When Ag₂HgGeSe₄ (Pmn2₁) is calculated with mBJ, the theoretical band gap E_g is 0.57 eV. We ran MS-B86bl on Te (P3121) (+1.8% shear strain between [11-20] and [1-100]) and found that its strain energy per atom is 0.418 meV per atom and its shear stress τ is 0.220 GPa. When ScCo₂Al₅ (I4/mmm) is calculated with N12, the ΔE_f is -0.54 eV/atom. When calcium scandate (Fd3̄m) is calculated with GGA-PBEsol, the total (electronic + ionic) dielectric constant is 17.7. When ε-Ti2N (P42/mnm) (+4.5% shear strain between [110] and [001]) is calculated with r²SCAN, the theoretical band gap E_g is 0.00 eV. When CaIn2Po4 (I422) is calculated with GGA-PBEsol, the theoretical band gap E_g is 0.00 eV. When C10H22MgN4O16P4 (P-1) (at 2 GPa) is calculated with r²SCANh, the theoretical minimum direct energy gap is 5.474 eV. We ran LDA on K₂AuCuSe₂ (C2/m) and found that its ΔE_f is -0.61 eV/atom. We ran r²SCAN on Y2Si2O7 (Fd-3m) (+1% uniaxial strain along [110]) and found that its strain energy per atom is 1.022 meV per atom and its uniaxial stress σ (positive in tension) is 3.447 GPa. We ran GGA-PBEsol on Ac₂SeTeF₂ (P3̄m1) and found that its theoretical band gap E_g is 1.36 eV. We ran HSEsol on CrRuIrGa (R3m) (uniaxial strain ∥ [11̄00]: +1%) (remark: doubtful) and found that its theoretical band gap E_g is 0.20 eV. We ran HLE17 on hexagonal Gd2O3 (P-3m1) (+1.8% shear strain between [11-20] and [1-100]) and found that its maximum local spin moment is 6.646 μ_B. We ran LDA (VWN) on YCu₂GeP (I4mm) and found that its D(E) averaged from about 0.2 eV below to about 0.2 eV above E_F is 0.451 states/eV per atom. We ran GGA-PBEsol on TiTaCo4Ni2 (Pmm2) (on the lattice of TiTaCo4Pt2) and found that its theoretical band gap E_g is 0.00 eV. We ran MACE-MPA-0 (machine-learned potential) on SrAg₄Ge₃ (P4/mmm) (lattice fixed to that of SrZn₄Ge₃) and found that its bulk modulus B_0 is 94 GPa. We ran r²SCAN+D3(BJ) on C₁₀H₂CuF₁₂O₄ (P1̄) (remark: without LO-TO splitting) and found that its highest optical phonon frequency at Γ is 3272 cm⁻¹. We ran rMS-RPBEl on Mn3IrRhS8 (Cm) (at 4 GPa) and found that its D(E) averaged from about 0.4 eV below to about 0.4 eV above E_F is 0.246 states/eV per atom, its degree of spin polarisation around E_F is 24.88 % and its maximum local spin moment is 4.129 μ_B. We ran GGA-PBEsol on K₂AlGaS₄ (C2) and found that its ΔE_f is -1.14 eV/atom. When V2Mn3Au (P63/mmc) is calculated with r²SCAN, the softest optical mode frequency at q = 0 (negative if unstable) is 61.96 cm⁻¹. We ran r²SCAN on Ca3N2 (P63/mmc) and found that its ΔE_f is -0.89 eV/atom. Experimentally, Ca3N2 (Ia-3) has a formation enthalpy of -103.2 kcal/mol. We ran r²SCAN on Zr3Hf3GeSi2 (P-62m) and found that its ΔE_f is -0.77 eV/atom. When ScSb (P63/mmc) (started as NiAs type) is calculated with r²SCAN, the bulk modulus B_0 is 70 GPa. Experimentally, ScSb (Fm-3m) has a bulk modulus of 58 GPa (powder, synchrotron X-ray diffraction under pressure). We ran r²SCAN on HfGe2 (Cmcm) and found that its D(E) averaged from about 0.2 eV below to about 0.2 eV above E_F is 0.263 states/eV per atom. We ran HSE on B2 cobalt monosilicide (FM ordering) (remark: doubtful: it includes the strain energy of another functional's geometry) and found that its ΔE_f is -0.34 eV/atom. Measurements on CoSi (P213) find a formation enthalpy of -95.9 kJ/mol (298 K).